Calculated properties

Crystal, Symmetry, Case, Method, Remark, Result, measured
ScAlSi, I4/mmm, -, r²SCAN, -, average volume per atom 17 Å^3/atom, -
TeAsCl, P63mc, -2.4% uniaxial strain along [1-100], rVV10, -, E_strained − E_unstrained 2.919 meV atom⁻¹; uniaxial normal stress (compression negative) -1.415 GPa, -
rhombohedral CaCu₄As₂, "R3̄m, #166", shear strain of +6.75% between the [0001] and [11̄00] directions, r²SCAN, -, mean density of states in a window of roughly ±0.2 eV centred on EF 0.178 states/eV per atom; E_strained − E_unstrained 5.240 meV atom⁻¹; τ_shear 1.604 GPa, -
tetragonal Hf₂N₂S, "I4/mmm, #139", -, SG4, without LO-TO splitting, ω_max(Γ) 666 cm-1, -
trigonal Mo₃SSe₃Te₂, "P3m1, #156", constrained to the Zr₃SSe₃Te₂ lattice, rVV10, -, magnetization M 0.2 μB per atom, -
Ba3VSe5, I4/mcm, -, MACE-MPA-0+D3(BJ) (machine-learned potential), -, VRH shear modulus G 22.19 GPa; polycrystalline Young's modulus (Hill) 55.85 GPa; single-crystal elastic constant C11 58.27 GPa; single-crystal elastic constant C12 24.55 GPa; single-crystal elastic constant C13 30.47 GPa; single-crystal elastic constant C33 60.65 GPa, -
θ-manganese mononitride, -, "ε_[110] = +1.5%, uniaxial", r²SCAN+rVV10, -, mean density of states in a window of roughly ±0.4 eV centred on EF 0.299 states/eV per atom; max. atomic spin moment ms 3.432 μB; E_strained − E_unstrained 1.508 meV atom⁻¹; uniaxial normal stress (compression negative) 3.450 GPa, "unstrained MnN (theta-MnN, tetragonally distorted NaCl type, I4/mmm): ordered moment 3.3 μB (for Mn, 300 K, neutron powder diffraction)"
zinc-blende cadmium(II) selenide, "F4̄3m, #216", "ε_[110] = +1%, uniaxial", r²SCAN, -, E_strained − E_unstrained 0.321 meV atom⁻¹; uniaxial normal stress (compression negative) 0.432 GPa, -
hexagonal TiGaAl, "P6̄m2, #187", constrained to the ScGaAl lattice, LDA, -, mean density of states in a window of roughly ±0.2 eV centred on EF 0.771 states/eV per atom; mean magnitude of the group velocity on the Fermi surface 3.242 10⁵ m/s, -
LuCoH6, R-3m, -, PBEsol, -, Debye temperature from elastic constants 497.4 K, -
tetragonal MgAl₂Se₄, "I4̄2m, #121", -, r²SCAN, -, average volume per atom 25 Å^3/atom, -
tetragonal BaAuSiGe₂, "I4mm, #107", -, r²SCAN, -, electron-phonon resistivity at 300 K 20 uOhm cm, -
Li2MgCdBi2, P-4m2, -, r²SCAN0, -, calculated band gap Eg 1.2 eV, -
tetragonal copper zinc tin selenide, "I4̄2m, #121", "-2.4% strain along the [110] axis, no transverse cell relaxation", PBEsol, -, min. optical phonon freq. at Γ (imag. as negative) 52.79 cm-1, -
MnIrCoSi, F-43m, at 12 GPa, r²SCAN, -, min. optical phonon freq. at Γ (imag. as negative) 225.4 cm-1, -
CoIn4, Pm-3m, -, PBEsol, without LO-TO splitting, ω_max(Γ) 289 cm-1, -